Within PET-OMAD-S (machine-learned potential), Nb4W2C3 (space group C2/m, #12) is found to have a modulus of rigidity (Hill average) of 68.82 GPa, a modulus of elasticity (Hill average) of 187.5 GPa, a Hill-averaged Poisson ratio of 0.362, a vL (polycrystal) of 5.438 km/s, a S-wave velocity of the polycrystalline material of 2.526 km/s and a Debye temperature from elastic wave velocities of 357.8 K.
Within r2SCAN meta-GGA, chalcopyrite MgSiN2 (space group I-42d) is found to have a Debye temperature from elastic wave velocities of 877.3 K. Measurements on MgSiN2 (Pna21) find a Debye temperature of 900 K (polycrystal, from elastic constants).
Within DFT-LDA, CdZnO2 (space group P3m1) is found to have a mean atomic volume of 13.5 Å³/atom.
A 2D sheet of PtSe2 was studied in DFT (PBE), where its average nearest-neighbor distance equals 2.528 Å, its thickness excluding van der Waals radii equals 2.616 Å, its cell parameter a equals 3.748 Å and its average Se-site bond length (3 nearest neighbors) equals 2.528 Å.
NiNb2Se6 (space group P42/mnm, #136) was studied in DFT (PBE), where its calculated density equals 5.935 g/cc, its average nearest-neighbor distance equals 2.452 Å, its cell parameter a equals 6.064 Å, its c-axis length equals 10.93 Å and its average Ni-site bond length (6 nearest neighbors) equals 2.444 Å.
RuCo2NiSi8 (space group R3m, #160) (+2% isotropic strain within the (10-10) plane) was studied in DFT (PBE), where its calculated VBM–CBM gap equals 0.00 eV.
Cs4Rb2Mn2O5 (space group C2/m) was studied in PBE+U, where its magnetic moment per atom equals 0.00 Bohr magnetons per atom.
SnGe (space group I-4m2, #119) (-0.5% isotropic strain within the (110) plane) was studied in DFT-LDA, where its mean atomic volume equals 21.9 Å³/atom.
Within HSE06@PBE, SnGe3Si2N8 (space group Pm) (+1.6% biaxial strain in the (001) plane) is found to have a calculated VBM–CBM gap of 3.48 eV.
InNaO (space group P4/mmm, #123) was studied in SevenNet-l3i5 (machine-learned potential), where its mean atomic volume equals 16.5 Å³/atom.
Within DFT (PBE), rock salt AgCl is found to have a calculated VBM–CBM gap of 0.92 eV. As measured, it has a band gap of 3.25 eV (indirect).
Within r2SCAN meta-GGA, LaBi2O4Cl (space group P4/mmm, #123) (strained +1.5% in shear between [110] and [001]) is found to have a calculated Eg^dir of 2.091 eV. Experimentally, unstrained LaBi2O4Cl (P21/c) has a band gap of 2.79 eV (powder, optical absorption edge).
Sr2ZrSnO6 (space group P4/m) was studied in DFT (PBE), where its orientationally averaged effective hole mass (harmonic average) equals 1.181 m_e.
InGaS3 (space group R-3, #148) was studied in DFT (PBE), where its calculated density equals 4.489 g/cc, its average nearest-neighbor distance equals 2.472 Å, its cell parameter a equals 6.423 Å, its c-axis length equals 17.44 Å and its average S-site bond length (4 nearest neighbors) equals 2.580 Å.
Within DFT (PBE), Cd3S2Te (space group C2/m, #12) (strained +0.75% in shear between [010] and [100]) is found to have a density of electronic states g(E) within roughly 0.4 eV on either side of the Fermi level of 0.140 states/eV per atom.
A 2D sheet of Mo2S3Se (-0.75% uniaxial strain along the shortest lattice vector) was studied in DFT (PBEsol), where its orientationally averaged effective hole mass (harmonic average) equals 0.614 m_e, its energy difference ΔE with respect to the unstrained lattice equals 0.760 meV per atom and its uniaxial stress (tension positive) equals -0.995 N/m.
Within PBE+U, TiSiO4 (space group Cmmm, #65) is found to have an effective mass of electrons of 0.90 m_e.
Within DFT (PBE), hexagonal MnAs is found to have a cell parameter a of 3.668 Å, a c-axis length of 5.504 Å, a calculated density of 6.724 g/cc and an average nearest-neighbor distance of 2.526 Å. In experiments on it, a = 3.72, c = 5.7 Å (NiAs type) and the density is 6.18 g/cm³.
Within DFT (PBEsol), NbMoO5 (space group I4mm, #107) is found to have a heat of formation of -2.19 eV atom⁻¹.
Within DFT (PBE), rock salt TiN (uniaxially strained by -3.6% along [111]) is found to have a lowest ω_opt(Γ) (< 0 if imaginary) of 518.9 1/cm.
CdInAlO4 (space group R3m, #160) ([0001] axis strained by -1.5%, remaining dimensions unchanged) was studied in MACE-MPA-0 (machine-learned potential) (remark: without LO-TO splitting), where its highest-frequency Γ mode without LO–TO splitting equals 666 1/cm.
Within PBE+D3(BJ), WMoS4 (space group P-6m2) (+3.6% uniaxial strain along [0001]) is found to have a lowest ω_opt(Γ) (< 0 if imaginary) of 24.84 1/cm and a mean electronic dielectric constant ε∞ of 11.45.
Ta2W3MoN6 (space group P3m1) was studied in r²SCAN+rVV10, where its density of electronic states g(E) within roughly 0.4 eV on either side of the Fermi level equals 0.604 states/eV per atom.
Within r²SCAN+D3(BJ), Hf2Mo2S3Te5 (space group Pm, #6) is found to have an average distance from the Hf site to the atoms in its nearest-neighbour shell of 2.700 Å.
Within PET-MAD-S 1.6 (machine-learned potential), GaSb (space group I-4m2, #119) ([110] axis strained by -2.25%, remaining dimensions unchanged) is found to have a lowest ω_opt(Γ) (< 0 if imaginary) of 75.71 1/cm.
Mg2CdCo3O6 (space group P3m1, #156) was studied in DFT (PBE), where its density of electronic states g(E) within roughly 0.4 eV on either side of the Fermi level equals 0.679 states/eV per atom, its spin polarisation near the Fermi level equals -91.00 % and its maximum atom-resolved spin moment equals 2.598 μB.
Within B3PW91, Si3Ge2Sn (space group Imm2, #44) (+2.4% isotropic strain within the (001) plane) is found to have a calculated Eg^dir of 0.987 eV.
HfZrSi2O8 (space group I-4) was studied in DFT (PBE) (remark: doubtful: it includes the strain energy of another functional's geometry), where its heat of formation equals -3.01 eV atom⁻¹.
Sc3Ge2Cl (space group P-3m1) was studied in AM05, where its density of electronic states g(E) within roughly 0.2 eV on either side of the Fermi level equals 0.310 states/eV per atom.
EuBi3 (space group P4/mmm, #123) (+1.5% isotropic strain within the (001) plane) was studied in DFT (PBEsol) (remark: doubtful: the k-mesh, or the interpolation on it, may be too coarse), where its energy difference ΔE with respect to the unstrained lattice equals 1.604 meV per atom and its average in-plane normal stress (+ tensile, − compressive) equals 0.491 GPa.
Within r2SCAN meta-GGA, rock-salt HgS (space group Fm-3m) (started as rocksalt) is found to have a calculated VBM–CBM gap of 0.00 eV. When HgS (red HgS, P3121) is measured, the band gap is 2.1 eV.
RuNiCu (space group Fmm2, #42) (external pressure of 10 GPa) was studied in DFT (PBE), where its calculated VBM–CBM gap equals 0.00 eV.